Compound	Symmetry	System	lab value	Theory	Remark	Result
AuCu3-type Tl3Yb	-	(111) facet, film thickness 8.2 Å	-	r²SCAN	-	mean nearest-neighbor separation 3.322 Å; vertical distance between the film's topmost and bottommost nuclei 5.720 Å; minimum distance between any two atoms 3.301 Å
orthorhombic InPt5	Cmmm	-	-	optB88-vdW	doubtful: it includes the strain energy of another functional's geometry	heat of formation -0.2 eV atom⁻¹
Nb4Ru5Ir	P-1	neutral Nb vacancy (12-fold site), 30-atom cell, from the pure elements	-	HSE	doubtful: it includes the strain energy of another functional's geometry	formation energy 3.9 eV
LaAgOSe	P4/nmm	(100) surface, 6.1 Å film	-	r²SCAN	-	CBM depth below vacuum 2.6 eV
AgSn	I4/m	(110) surface, 15.0 Å film	-	r²SCAN	-	mean nearest-neighbor separation 2.884 Å; vertical distance between the film's topmost and bottommost nuclei 13.98 Å; minimum distance between any two atoms 2.845 Å
tetragonal TiSc4N4	I4/m	(100) facet, film thickness 7.0 Å	-	r²SCAN	-	density of states N(E) averaged over approximately E_F ± 0.2 eV 0.517 states/eV per atom
tetragonal AgNi3La2Si4	P-4m2	neutral V_Si center (site 2 of 3), 30-atom supercell, elemental reference states	-	GGA-PBEsol	-	formation energy 2.6 eV
tetragonal RhLaSb2	P4/nmm	-	-	DFT-LDA	-	theoretical band gap E_g 0.0 eV
tetragonal Ga2Ti2Hf	P4/mbm	(100) facet, film thickness 7.2 Å	-	WC	doubtful: it includes the strain energy of another functional's geometry	surface energy σ 2.2 J m-2
orthorhombic WIr3O8	Immm	-	-	vdW-DF-cx	doubtful: it includes the strain energy of another functional's geometry	enthalpy of mixing ΔH_mix from the P42/mnm end members IrO2 and WO2 -5.741 meV per atom
tetragonal CrCuSr2O3S	P4/nmm	Ni_Cu center, with 12.5% nickel	-	PBEsol+DMFT	-	max. long-lived d moment (PM state) 2.888 μ_B; maximum equal-time d-shell moment 3.037 μ_B
cubic Al3Pu	Pm-3m	-	-	mTASK	not the ground state	density of states N(E) averaged over approximately E_F ± 0.4 eV 1.299 states/eV per atom; degree of spin polarisation around E_F 72.05 %; largest on-site spin moment 5.308 μ_B
orthorhombic Pd2Nb10Ti3Ta	Pmmm	-	-	PET-MAD-S 1.6 (machine-learned potential)	-	bulk modulus 139 GPa
cubic GaNiRuMg	F-43m	-	-	MACE-MPA-0 (machine-learned potential)	-	bulk modulus 135 GPa
monoclinic Sn4Ge4Se3STe4	Cm	-	-	r²SCAN+rVV10	doubtful	m_e* 0.24 m_e
φ-In2Ag	-	(100) facet, film thickness 10.2 Å	-	HSE	-	WF 3.9 eV
monoclinic indium(III) telluride	C2/m	two-dimensional (2D) nanosheet, 1-layer-thick film	-	r²SCAN+D3(BJ)	-	valence band maximum below the vacuum level 5.1 eV
BaSi2-type strontium digermanide	-	Ca_Sr center (9-fold site), 1-in-8 replacement	-	GGA-PBEsol	-	ΔE_sub 0.1 eV
monoclinic Ir3Y	C2/m	neutral H_i center, 36-atom cell, Y-rich growth conditions	-	r²SCAN	-	formation energy 0.3 eV
rhombohedral WV6O12	R-3	neutral W_V center, 38-atom supercell	-	HSE	-	density of states N(E) averaged over approximately E_F ± 0.4 eV 0.005 states/eV per atom; total spin moment per cell 23 μ_B; largest on-site spin moment 1.677 μ_B
Ag3In	I4/mmm	-	-	DFT-LDA	-	density of states N(E) averaged over approximately E_F ± 0.2 eV 0.316 states/eV per atom; average Fermi velocity 11.62 10⁵ m/s
orthorhombic Pt2Ta	Pnma	(001) facet, film thickness 12.8 Å	-	HSE	-	theoretical band gap E_g 0.0 eV
tetragonal Ag8Y	I4/mmm	(100) facet, film thickness 8.8 Å	-	r²SCAN+SOC	doubtful	density of states N(E) averaged over approximately E_F ± 0.2 eV 0.477 states/eV per atom
monoclinic AgSr5O6	C2/m	-	-	r²SCAN	-	average volume per atom 17 A^3/atom
triclinic Sn3Ga3Nb10	P1	neutral V_Ga center (next to 2 Ga and 8 Nb), 32-atom supercell, elemental reference states	-	PET-MAD-S 1.6 (machine-learned potential)	-	formation energy 3.3 eV
hexagonal V2Nb3N5	P-6m2	neutral v_N center (next to 3 Nb and 3 V), 40-atom supercell	-	GGA-PBEsol	-	density of states N(E) averaged over approximately E_F ± 0.4 eV 0.323 states/eV per atom
sillimanite (Al2SiO5)	Pnma	Li substituting for Al (4-fold site), 1 in 8	undoped Al2SiO5 (Pnma): band gap 9.1 eV (single crystal, XPS valence edge plus core-level electron energy loss onset)	DD-r²SCANH	doubtful	theoretical widest DOS gap near the Fermi level E_F 4.806 eV
rhombohedral K2H6PbO6	R-3	Se_O center, 1-in-24 replacement	-	r²SCAN	doubtful	theoretical widest DOS gap near the Fermi level E_F 2.174 eV
tetragonal PtTa8	I4/mmm	(100) facet, film thickness 14.4 Å	-	EAM (force field)	-	surface energy σ 2.5 J m-2
rhombohedral BiCsSTe	R3m	-	-	GGA-PBEsol	-	Voigt–Reuss–Hill shear modulus 17.32 GPa; VRH-averaged elastic modulus E 44.15 GPa; elastic stiffness coefficient c11 56.12 GPa; elastic stiffness coefficient c12 17.25 GPa; elastic stiffness coefficient c13 22.42 GPa; elastic stiffness coefficient c33 57.68 GPa
triclinic Sn5Ge5Si6	P1	neutral V_Ge center (site 2 of 5), 32-atom supercell	-	r²SCAN	-	mean outward relaxation of the nearest neighbours around the defect -0.457 Å; largest host-atom relaxation distance 1.860 Å
β-CuCNS	R3m	Re substituting for Cu, 1 in 8	undoped CuCNS (beta, hexagonal (rhombohedral), R3m): band gap 3.6 eV (powder, UV-visible absorption)	GW (G0W0@PBE)	-	theoretical widest DOS gap near the Fermi level E_F 1.303 eV; theoretical electronic gap between occupied and empty levels 1.303 eV